[HISS] Ti2RhPt (space group P4/mmm): cell volume per atom = 14.8 A^3/atom
[DFT (PBEsol)] KAuICl (space group No. 160): ε(0) = 4.1
[HSE03] SbInS3 (space group No. 11): computed minimum direct energy gap = 1.795 eV
[vdW-DF3-opt1] ilmenite-type LiNbO3 (space group R-3): relative energy E_rel (reference: P4mm structure) = -67.06 meV atom⁻¹
[PET-OMAD-S (machine-learned potential)] RbTlIn2Cl4 (space group No. 10): wavenumber of the lowest-lying optical phonon at the Brillouin zone centre (negative if imaginary) = -45.24 cm^-1
[DFT (PBEsol)] ordered Sr0.25Ca0.75Ge (space group No. 8), +1% uniaxial strain along [100]: cell volume per atom = 25.2 A^3/atom
[HSE06+D3(BJ)] ScVO2Br2 (space group No. 25): largest local magnetic moment (spin contribution) = 1.871 Bohr magnetons
[r2SCAN meta-GGA] CsAgAlF6 (space group No. 5): crystal density = 3.804 g cm⁻³, average nearest-neighbor distance ⟨d_NN⟩ = 1.974 Å, unit-cell parameter a = 5.651 Å, lattice constant b = 9.327 Å, length of lattice vector c = 6.324 Å, lattice angle β of the conventional cell = 91.19 deg
[HSE06 hybrid DFT] LaYO3 (space group No. 156): computed minimum direct energy gap = 5.912 eV
[DFT (PBEsol)] TaTi2Ru (space group P4/mmm): wavenumber of the lowest-lying optical phonon at the Brillouin zone centre (negative if imaginary) = 132.7 cm^-1, ρ_ab (phonon-limited, 300 K) = 19.27 micro-ohm cm, phonon-induced electrical resistivity in the c direction at 300 K = 39.19 micro-ohm cm, electron-phonon coupling parameter = 0.603, electron mean free path at 300 K = 4.240 nm
[r2SCAN meta-GGA] Cs2LaBiTe4 (space group No. 10): cell volume per atom = 42.8 A^3/atom
[HSEsol] rutile VO2 (space group P42/mnm), +1.5% biaxial strain in the (110) plane: cell volume per atom = 9.7 A^3/atom [experimental value: unstrained VO2 (P42/mnm): volume = 9.77 Å³/atom (diffraction)]
[SG4] ordered In0.75Ga0.25As0.25P0.25Sb0.5 (space group No. 8): Γ-point frequency of the computational cell's topmost phonon branch = 330.4 cm^-1
[r2SCAN meta-GGA] Ba4P2FBr (space group No. 10) (remark: doubtful): m_e* = 0.48 m_e
[OFR2] Hg2AlBiO6 (space group No. 146): DOS within ~0.2 eV of E_F = 0.410 states/eV per atom
[PET-OMat-S (machine-learned potential)] epsilon-TiO, +4.5% biaxial strain in the (0001) plane, other dimensions held: wavenumber of the lowest-lying optical phonon at the Brillouin zone centre (negative if imaginary) = 231.5 cm^-1